DFT results

AM05 predicts that rock-salt HfC has an average volume per atom of 12 Å^3/atom.

PBE gives Mg4Zn3O7 [R3m] an electron band mass of 0.31 m_0.

r2SCAN predicts that CaAlGaSe4 [I-4] has an enthalpy of formation of -1.2 eV per atom.

MACE-MPA-0 (machine-learned potential) predicts that orthorhombic PtSi [Pnma] has an average volume per atom of 15 Å^3/atom. Experiment gives it a volume of 14.95 Å³/atom (diffraction).

MACE-MPA-0 (machine-learned potential) gives SrZn13 [Fm-3c] (under biaxial strain of -3% in the (001) plane) an energy difference ΔE with respect to the unstrained lattice of 13.70 meV atom⁻¹ and a mean in-plane stress (negative in compression) of -4.722 GPa.

SevenNet-l3i5 (machine-learned potential) gives Sb2AlGaN4 [Pm] (remark: without LO-TO splitting) an ω_max(Γ) of 720 1/cm.

MACE-MPA-0 (machine-learned potential) gives In2GaAlSe6 [Cm] (remark: without LO-TO splitting) an ω_max(Γ) of 250 1/cm.

PBEsol gives LiAgIn2Te4 [I-4] a lattice parameter a of 6.426 angstrom, a length of lattice vector c of 12.66 angstrom, a density of 5.429 g/cc and an average nearest-neighbor distance of 2.743 angstrom.

r2SCAN predicts that ScAlN2 [P4/mmm] has a directionally averaged hole effective mass (harmonic mean) of 0.326 m_0.

PBE+D3(BJ) predicts that K2NaCl3 [I4/mmm] ((001) plane strained biaxially by -3%, remaining dimensions unchanged) has an electron band mass of 0.43 m_0.

PBE predicts that GaAl2BAs4 [Cm] (P = 3 GPa) has an average volume per atom of 20 Å^3/atom.

PET-OMat-S (machine-learned potential) predicts that HfSn5N8 [I-4] has an average volume per atom of 16 Å^3/atom.

PW91 predicts that rock-salt HfN [Fm-3m] (remark: without LO-TO splitting) has an ω_max(Γ) of 486 1/cm.

PBEsol predicts that NbN [Fm-3m] (P = 4.5 GPa) has an average volume per atom of 10 Å^3/atom. As measured, NbN (Fm-3m) at ambient pressure has a volume of 10.50 Å³/atom (diffraction).

PET-MAD-S 1.6 (machine-learned potential) predicts that Ag2CuAl [Pmm2] has an enthalpy of formation of 0.0 eV per atom.

PBE predicts that HgAlO2 [R-3m] has an electronic density of states near the Fermi level (within about 0.2 eV) of 0.376 states/eV per atom and an average Fermi velocity of 3.580 10⁵ m/s.

PBE gives Na2HCl [R-3m] ((10-10) plane strained biaxially by +1%, remaining dimensions unchanged) an average nearest-neighbor distance of 2.629 angstrom, a minimum first-shell coordination distance d_min of Na of 2.576 angstrom and a distance from Na to its farthest first-shell neighbor of 2.790 angstrom.

HSE06@PBE predicts that an atomically thin sheet of In2TeSe (remark: doubtful) has an E_vac − E_CBM of 3.8 eV.

PBEsol predicts that Li2CdSn [Fm-3m] has an electronic density of states near the Fermi level (within about 0.2 eV) of 0.327 states/eV per atom.

PBE gives CoAl [P-6m2] an electronic density of states near the Fermi level (within about 0.2 eV) of 0.599 states/eV per atom, an average Fermi velocity of 4.585 10⁵ m/s, a spin polarisation in the vicinity of the Fermi level of -29.53 % and a largest on-site spin moment of 0.822 μB.

PBE+D3(BJ) gives InGaSeTe [R3m] (+2.4% biaxial strain in the (0001) plane, other dimensions held) an energy difference ΔE with respect to the unstrained lattice of 8.504 meV atom⁻¹ and a mean in-plane stress (negative in compression) of 1.886 GPa.

LDA predicts that CsCl-type LuAu ((001) plane strained biaxially by +3%, remaining dimensions unchanged) has a calculated E_gap of 0.0 eV. Experiment gives unstrained LuAu (CsCl type, Pm-3m) a band gap of 0 eV (a metal, no gap).

PBE predicts that Ag [Fm-3m] has a bulk modulus of 93 GPa. Experiment gives it a bulk modulus of 103.6 GPa (single crystal, from (C11+2C12)/3, ultrasonic).

PBE+D3(BJ) predicts that WMo2ReS8 [P3m1] has an electronic density of states near the Fermi level (within about 0.4 eV) of 0.257 states/eV per atom, a spin polarisation in the vicinity of the Fermi level of 7.21 % and a largest on-site spin moment of 0.164 μB.

LDA predicts that Sn2SbI [P-6m2] has an average volume per atom of 32 Å^3/atom.

rVV10 gives WMo3Se2Te6 [Imm2] a distance from W to its farthest first-shell neighbor of 2.758 angstrom.

PBEsol predicts that ScNbC2 [R-3m] (under biaxial strain of +0.5% in the (0001) plane) has an electronic density of states near the Fermi level (within about 0.2 eV) of 0.162 states/eV per atom, an average Fermi velocity of 5.275 10⁵ m/s, an energy difference ΔE with respect to the unstrained lattice of 0.849 meV atom⁻¹ and a mean in-plane stress (negative in compression) of 2.492 GPa.

MACE-MPA-0 (machine-learned potential) gives Zr2HfO6 [P-3m1] an average volume per atom of 11 Å^3/atom.

LDA gives Se [P3121] (remark: doubtful: the gap is so narrow that the bands may be inverted) a directionally averaged hole effective mass (harmonic mean) of 0.122 m_0. As measured, Se (P3121) has a hole mass of 1.4 m_e (trigonal, density-of-states).

PBE predicts that Pb3SSe2 [Immm] (under biaxial strain of -1.2% in the (001) plane) has an energy difference ΔE with respect to the unstrained lattice of 2.482 meV atom⁻¹ and a mean in-plane stress (negative in compression) of -1.161 GPa.

PBE predicts that ZrSi3Ge4 [P3m1] has a density of 4.077 g/cc, an average nearest-neighbor distance of 2.453 angstrom, a lattice parameter a of 3.994 angstrom, a length of lattice vector c of 13.74 angstrom and an average distance from the Zr site to its 4 nearest neighbors of 2.657 angstrom.

PBEsol gives BaPb [Cmcm] an average volume per atom of 40 Å^3/atom.